Simulation summary

According to r2SCAN+rVV10, monoclinic ordered Zr₀.₂₅Ti₀.₇₅GeSi in C2 has a calculated band gap of 0.0 eV.
According to DFT-PBE, rhombohedral LaBiFe₂O₆ in R3 (-1.5% biaxial strain parallel to (11-20)) has a calculated band gap of 0.7 eV. Experimentally, unstrained LaBiFe2O6 (orthorhombic perovskite, Pnma) has a band gap of 2.17 eV (ceramic, UV-Vis-NIR diffuse reflectance).
At the GW (G₀W₀@PBE) level, cubic perovskite rubidium magnesium trifluoride in Pm-3m shows a calculated band gap of 10.9 eV.
According to PBE+D3(BJ), ZrSSe in C2/m has a calculated band gap of 0.4 eV. In the lab, ZrSSe (alloy, P-3m1) shows a band gap of 1.32 eV (optical absorption).